At the r2SCAN+rVV10 level, In2GaF5 (I4mm) (ε_[110] = -1%, uniaxial) shows an average volume per atom of 19 Å^3/atom.
According to PBE0, TiSiO4 (I-4) has a theoretical band-gap energy of 6.7 eV.
At the LDA level, ordered ZnSe0.75Te0.25 (R3m) shows an electron effective mass of 0.08 mₑ.
According to vdW-DF-C09, Hg2SnGeP4 (I-4) has a ΔHf of -0.1 eV per atom.
According to HSE, Y3Al2InN6 (C2/m) (remark: without LO-TO splitting) has a highest optical phonon frequency at Γ of 698 cm⁻¹.
At the HSE level, BeSe (P42/mnm) (ε_[001] = -2%, uniaxial) shows a theoretical band-gap energy of 3.7 eV. Measurements on unstrained BeSe (F-43m) find a band gap of 4.0 eV.
At the PET-OMAD-S (machine-learned potential) level, Ti6O (P-31m) shows an average volume per atom of 15 Å^3/atom. Experiment gives it a volume of 15.43 Å³/atom (diffraction).
According to HISS, Hf2ZrGa3 (Cmmm) (+2.25% biaxial strain in the (001) plane, other dimensions held) has a theoretical band-gap energy of 0.0 eV.
According to r²SCAN, LT-ZrMo2O8 (-1.6% isotropic strain within the (001) plane) (remark: without LO-TO splitting) has a highest optical phonon frequency at Γ of 1021 cm⁻¹.
According to r²SCAN, MgGe2O5 (Cmcm) has an electron effective mass of 0.32 mₑ.
According to rMS-RPBEl, BaLaZn2Ga2 (P-3m1) has a mean density of states in a window of roughly ±0.2 eV centred on EF of 0.381 states/eV per atom.
At the GGA-PBEsol level, SnGe7C2 (I-4m2) (+2% biaxial strain in the (100) plane) (remark: without LO-TO splitting) shows a highest optical phonon frequency at Γ of 480 cm⁻¹.
At the LDA level, ordered Mg0.2Cd0.8Se (I-4m2) shows an electron effective mass of 0.07 mₑ.
According to AM05, CaAl3Zn (I4mm) has a mean density of states in a window of roughly ±0.2 eV centred on EF of 0.203 states/eV per atom.
According to r²SCAN, BeAg2GeTe4 (I-42m) has a mean density of states in a window of roughly ±0.4 eV centred on EF of 0.248 states/eV per atom and a highest Γ-point phonon frequency of the simulation cell of 435.5 cm⁻¹.
At the GGA-PBEsol level, TiZnBi (I4/mmm) (+1.8% shear, axes [110] and [001]) shows a lowest q = 0 optical phonon frequency ν_opt (minus sign if imaginary) of 66.44 cm⁻¹.
At the PBEsol+D3 level, SrLaAuSTe2 (Cmcm) (+1.6% (001) biaxial strain, out-of-plane dimension fixed) shows a theoretical band-gap energy of 0.8 eV.
At the GW (G0W0@r2SCAN) level, NaScRuH6 (F-43m) shows a theoretical band-gap energy of 3.8 eV.
According to WC, Ba2LaBiO6 (R-3) has an electron effective mass of 0.50 mₑ.
At the PET-MAD-S 1.6 (machine-learned potential) level, Ca2Y4PtAu5 (I4/mmm) shows an average volume per atom of 23 Å^3/atom.
At the HSE level, SrAuCuGe2 (I-4m2) shows a stiffness matrix element C33 of 142.5 GPa, a stiffness matrix element C44 of 44.58 GPa, a Poisson's ratio (Hill) of 0.271, a polycrystalline P-wave velocity of 4.036 km s⁻¹, a transverse elastic wave velocity in the polycrystal of 2.261 km s⁻¹ and a Debye characteristic temperature from elastic data of 275.4 K.
According to DD-RSH-CAM, Ba3Sn2O7 (Cmmm) (+2% isotropic strain within the (001) plane) has a theoretical smallest direct gap of 4.796 eV.
At the r2SCAN+rVV10 level, MgMn2Hg2Te5 (Imm2) (remark: not the ground state) shows a harmonic average of the effective mass of holes over crystal directions of 0.231 mₑ and a maximum local spin moment of 4.589 μ_B.
According to HSE, Ti2MoAl (Fm-3m) has a mean density of states in a window of roughly ±0.2 eV centred on EF of 0.522 states/eV per atom and an average Fermi velocity of 3.890 10⁵ m/s.